Calculated properties

ordered GaP0.25As0.75 [Pc, #7] (+1% biaxial strain in the (010) plane) was studied in DFT-PBEsol, where its lattice constant a equals 6.929 Å, its lattice constant b equals 7.884 Å, its lattice constant c equals 6.928 Å, its density equals 4.974 g/cm³, its mean distance to the nearest neighbour equals 2.412 Å and its shortest distance from As to its first shell of neighbours equals 2.439 Å.
Within DFT-PBEsol, B1 vanadium monocarbide (at 15 GPa) is found to have a lattice constant a of 4.059 Å, a density of 6.254 g/cm³, a mean distance to the nearest neighbour of 2.029 Å, a shortest distance from C to its first shell of neighbours of 2.029 Å, a longest distance from C to its first shell of neighbours of 2.029 Å and a change in volume of -4.114 %. Experimentally, VC (B1, Fm-3m) at ambient pressure has a = 4.165 Å. Experimentally, VC (face-centred cubic, Fm-3m) at ambient pressure has a density of 5.77 g/cm³.
Within DFT-r2SCAN, TiAl (titanium monoaluminide) [P4/nmm, #129] is found to have a lattice constant a of 2.831 Å, a lattice constant c of 8.145 Å, a density of 3.807 g/cm³ and a mean distance to the nearest neighbour of 2.830 Å. In experiments on TiAl (P4/mmm), the density is 3.91 g/cm³.
Within DFT-PBE, MnFeCo2 [P2/m] (+2% uniaxial strain along [100]) is found to have a lattice constant a of 2.525 Å, a lattice constant b of 3.995 Å, a lattice constant c of 4.692 Å, a density of 8.135 g/cm³, a mean distance to the nearest neighbour of 2.446 Å and a shortest distance from Fe to its first shell of neighbours of 2.440 Å.
CdTiN2 [R-3m, #166] (+1.6% biaxial strain in the (0001) plane) was studied in DFT-PBEsol, where its lattice constant a equals 3.149 Å, its lattice constant c equals 15.90 Å, its density equals 6.869 g/cm³, its mean distance to the nearest neighbour equals 2.182 Å, its shortest distance from N to its first shell of neighbours equals 2.105 Å and its longest distance from N to its first shell of neighbours equals 2.105 Å.
Within DFT-PBEsol, MgCd3Zn2Te6 [P3m1, #156] (-2% biaxial strain in the (0001) plane) is found to have a lattice constant a of 4.383 Å, a lattice constant c of 22.48 Å, a density of 5.585 g/cm³, a mean distance to the nearest neighbour of 2.708 Å, a shortest distance from Cd to its first shell of neighbours of 2.763 Å and a longest distance from Cd to its first shell of neighbours of 2.789 Å.
Within PBE+U, Li2CrO2F [C2/m, #12] is found to have a lattice constant a of 5.061 Å, a lattice constant b of 2.953 Å, a lattice constant c of 14.39 Å and a β of the conventional cell of 90.30 °.
CoNb3S6 [P6322] (-3% biaxial strain in the (0001) plane) was studied in DFT-PBEsol, where its lattice constant a equals 5.512 Å, its lattice constant c equals 11.63 Å, its density equals 5.751 g/cm³, its mean distance to the nearest neighbour equals 2.305 Å, its shortest distance from S to its first shell of neighbours equals 2.253 Å and its longest distance from S to its first shell of neighbours equals 2.471 Å. Experiment gives unstrained CoNb3S6 (P6322) a density of 5.14 g/cm³ (X-ray). Experiment gives unstrained CoNb3S6 (ordered 2s-NbS2 superstructure, P6322) a = 5.768, c = 11.886 Å (X-ray powder diffraction).
Within DFT-PBE, La2NiAl8 [P4/mmm, #123] is found to have a lattice constant a of 4.368 Å, a lattice constant c of 11.52 Å, a density of 4.174 g/cm³, a mean distance to the nearest neighbour of 2.831 Å, a shortest distance from Al to its first shell of neighbours of 2.550 Å and a longest distance from Al to its first shell of neighbours of 3.214 Å.
rock-salt thulium mononitride was studied in DFT-PBEsol (remark: not the ground state), where its lattice constant a equals 4.753 Å, its density equals 11.32 g/cm³ and its mean distance to the nearest neighbour equals 2.376 Å. As measured, TmN (Fm-3m) has a = 4.8 Å (powder) and a density of 10.84 g/cm³ (cubic, theoretical (fully dense) density).
Eu13Mn4Hg7 [R3m, #160] was studied in PBE+U, where its lattice constant a equals 11.06 Å and its lattice constant c equals 22.35 Å.
Within DFT-PBE, Li3SnC2 [Imm2, #44] (at 4 GPa) is found to have a lattice constant a of 3.939 Å, a lattice constant b of 5.438 Å, a lattice constant c of 17.05 Å, a density of 2.975 g/cm³, a mean distance to the nearest neighbour of 1.913 Å and a shortest distance from Li to its first shell of neighbours of 2.028 Å.